compound  space group  case  functional  volume [Å³ per atom]  observed
In4AlP4As  Imm2, #44  under biaxial strain of -1.5% in the (010) plane  GGA-PBEsol  24.4  -
FeGa  Pm-3m  -  MS-PBEl  12.5  FeGa (R-3m): volume = 13.33 Å³/atom (diffraction)
SnSe  Fmm2  at 4 GPa  DFT-LDA  24.4  SnSe (Fm-3m) at ambient pressure: volume = 27.27 Å³/atom (diffraction)
In2ZnGeN4  Pm, #6  -  r²SCAN  13.6  -
TiCuZnSn  Pmmm, #47  -  GGA-PBEsol  15.6  -
calcium nitride hydride  P-3m1, #164  -  vdW-DF2  17.1  Ca2NH (Fd-3m): volume = 16.28 Å³/atom (293 K, diffraction)
chalcopyrite silver aluminium sulfide  -  -  TPSSh  21.4  volume = 20.80 Å³/atom (diffraction)
La3YSc4S12  Pm, #6  -  GGA-PBEsol  21.6  -
Ca2Cu3  P-3m1, #164  -  HSE  24.5  -
InAlN2  R-3m, #166  under biaxial strain of +1.6% in the (11-20) plane  GGA-PBEsol  10.6  -
BaIrRhO6  P312, #149  -  DFT-LDA  14.2  -
MoSSe  Cm, #8  -  HSE06+D3(BJ)  17.7  -
Ga2AlAs3  I-4m2, #119  under 0.5 GPa  GGA-PBEsol  22.6  -
BeZnSe2  I-42d  -  r²SCAN  19.8  -
Cs2PbCl2At2  I4/mmm  at 6 GPa  r²SCAN  36.4  -
W2Mo2Ge3Si5  P4mm, #99  -  vdW-DF3-opt1  14.1  -